Simulation summary

- VSe2H (#160), 2D sheet, 1L: r2SCAN+D3(BJ) E_form -0.5 eV atom⁻¹
- Cd2SnSeS3 (#1): SOGGA11-X calculated bandgap energy 3.9 eV
- Mg5Se3STe (Cm): DFT-r2SCAN cell volume per atom 21 Å^3/atom
- BaLaAl2O6 (Fm-3m): AM05 density of states N(E) averaged over approximately EF ± 0.4 eV 0.627 states/eV per atom
- Ta2N (P-31m), (10-11) surface, 13.4 Å film: DFT-HSE06 calculated bandgap energy 0.0 eV [expt.: bulk Ta2N (hexagonal, P63/mmc): band gap = 0 eV (metallic, no gap)]
- HfMnIrRh (110) surface (#216), 4.4 Å thin film: HISS (remark: doubtful: it includes the strain energy of another functional's geometry) specific surface energy 2.3 J/m2
- orthorhombic nickel germanide (#62): DFT-PBEsol density of states N(E) averaged over approximately EF ± 0.2 eV 0.272 states/eV per atom
- KTlS (#11): DFT-PBEsol bulk modulus 19 GPa
- FeRhCu2 (#119): HSEsol net magnetization 1.1 Bohr magnetons per atom
- ZrTiZn4 (F-43m), Ni substituting for Zn, 1 in 16: DFT-r2SCAN a-axis lattice constant 7.194 Å, doped-site bond distance d_avg, averaged over the 6 nearest neighbours 2.503 Å, relative change in volume per atom -1.093 %
- CsCuBi2S4 (P21/m): DFT-HSE06 calculated largest energy gap near the Fermi level 1.215 eV, calculated electronic gap between occupied and empty levels 1.215 eV
- ordered In0.875Al0.125P0.125As0.875 (#25), neutral vacancy on the In sublattice (VIn) (site 5 of 7), 32-atom supercell, referenced to the pure elements: DFT-r2SCAN (remark: doubtful: it includes the strain energy of another functional's geometry) formation energy E_f 4.5 eV
- Si2Te2I (#2), substitutional P on the Si site (PSi) (next to 1 Si and 3 Te), 1-in-12 replacement: HSE06+D3(BJ) calculated electronic gap between occupied and empty levels 0.780 eV, net spin magnetization integrated over the cell 1 μB, maximum local spin moment 0.245 μB
- Cs2NaYCl6 (Fm-3m), neutral Cs vacancy, 30-atom cell: HISS calculated largest energy gap near the Fermi level 7.074 eV, calculated electronic gap between occupied and empty levels 0.000 eV, maximum local spin moment 0.090 μB
- Nb3Te4 (#176), substitutional Cu on the Nb site (CuNb), 1-in-12 replacement: r2SCAN+D3(BJ) density of states N(E) averaged over approximately EF ± 0.4 eV 0.392 states/eV per atom
- ordered Ga0.2Al0.8P0.2As0.8 (010) surface (#8), 4.0 Å thin film: DFT-PBEsol ionization potential (IP) 5.6 eV
- Nb4Rh (#166), neutral vacancy on the Rh sublattice (VRh), Nb-rich environment, 35 atoms per supercell: MACE-MPA-0 (machine-learned potential) formation energy E_f 2.9 eV
- W4Ag (#87), substitutional Au on the Ag site (AuAg), 1-in-5 replacement: DFT-PBEsol density of states N(E) averaged over approximately EF ± 0.4 eV 0.771 states/eV per atom
- Nb2RuTe4 (110) surface (#12), 7.1 Å thin film: r2SCAN+SOC density of states N(E) averaged over approximately EF ± 0.2 eV 0.521 states/eV per atom
- Cd2P3I (C2/c), (010) surface, 4.6 Å film: DFT-r2SCAN calculated bandgap energy 0.5 eV [expt.: bulk Cd2P3I (C2/c): band gap = 1.74 eV (powder)]
- BaSrZnP2 (010) surface (#36), 8.3 Å thin film: DFT-HSE06 calculated bandgap energy 1.2 eV
- Hf3Zr3AuSb2 (10-10) surface (#189), 6.7 Å thin film: PET-OMat-S (machine-learned potential) specific surface energy 1.5 J/m2
- Sr2Cu3Ga4Ge (#115): DFT-r2SCAN density of states N(E) averaged over approximately EF ± 0.4 eV 0.372 states/eV per atom
- MgScPd6 (#123): DFT-PBEsol density of states N(E) averaged over approximately EF ± 0.4 eV 0.845 states/eV per atom